First-principles data

formula, symmetry, case, experiment, functional, remark, result
rhombohedral BaBiO3, R-3, -, -, DFT (PBEsol), doubtful: the gap is so narrow that the bands may be crossed or inverted, computed energy band gap 0.1 eV
cubic ZnCoZrSc, "F4̄3m, cubic", "substitutional Hf on the Zr site (Hf_Zr), 25% Hf-doped", -, rSCAN, -, N(E) within ~0.4 eV of E_F 0.713 states/eV per atom
In3GaPAs3, Cm, "(010) surface, 6.3 Å film", -, hybrid DFT (HSE06), -, surface formation energy 0.6 J m-2
orthorhombic ordered Sn₀.₂₅Ge₀.₁₂₅Si₀.₆₂₅, "Cmm2, orthorhombic", "neutral Si antisite on the Ge site (Si_Ge), 32-atom cell, chemical potentials of the pure elements", -, DFT (r2SCAN), -, energy of formation 0.1 eV
orthorhombic BiPO₄, "Cmcm, orthorhombic", -, BiPO4 (P21/m): volume = 13.44 Å³/atom (diffraction), DFT (r2SCAN), -, volume 13 Å³/atom
trigonal VCrRbCl₆, "P312, trigonal", -, -, DFT (PBEsol), -, magnetization M 0.7 μ_B/atom
monoclinic ordered In₀.₅Ga₀.₂₅Al₀.₂₅Te(100) surface, "C2, monoclinic", slab thickness = 7.0 Å, -, hybrid DFT (HSE06), -, computed energy band gap 1.8 eV
monoclinic In₄Au₃, "C2/m, monoclinic", "neutral B interstitial (Bᵢ), cell size N_atoms = 28", -, DFT (r2SCAN), -, N(E) within ~0.4 eV of E_F 0.342 states/eV per atom
cubic AlPtTa(110) surface, "F4̄3m, cubic", slab thickness = 19.1 Å, -, DFT (PBEsol), -, computed energy band gap 0.0 eV
tetragonal Al₂ZnSc₃(110) surface, "P4/mmm, tetragonal", slab thickness = 9.3 Å, -, DFT-LDA, doubtful: it includes the strain energy of another functional's geometry, surface formation energy 1.6 J m-2
orthorhombic ordered Ge₀.₄Si₀.₆C, "Imm2, orthorhombic", "2D sheet, 1-layer", -, r2SCAN+rVV10, -, N(E) within ~0.2 eV of E_F 0.113 states/eV per atom
tetragonal Cr₃V, "P4/mmm, tetragonal", "neutral O interstitial (Oᵢ), cell size N_atoms = 32", -, hybrid DFT (HSE06), -, N(E) within ~0.4 eV of E_F 0.420 states/eV per atom
cubic Mg₃N₂, "Ia3̄, cubic", "substitutional Ru on the Mg site (Ru_Mg), substituted fraction x = 1/24", -, DFT (r2SCAN), -, ΔE_sub 4.6 eV
rhombohedral Sn₂Ir₃Sc₂, "R3m, rhombohedral", "neutral Sc antisite on the Sn site (Sc_Sn) (7-fold site), 28-atom cell, chemical potentials of the pure elements", -, hybrid DFT (HSE06), doubtful: it includes the strain energy of another functional's geometry, energy of formation -0.5 eV
C14 Os₂Ce(101̄0) surface, "P6₃/mmc, hexagonal", slab thickness = 4.6 Å, -, DFT (PBEsol), -, surface formation energy 2.2 J m-2
monoclinic SnPbSSe, "Cm, monoclinic", -, -, PET-OMat-S (machine-learned potential), -, volume 28 Å³/atom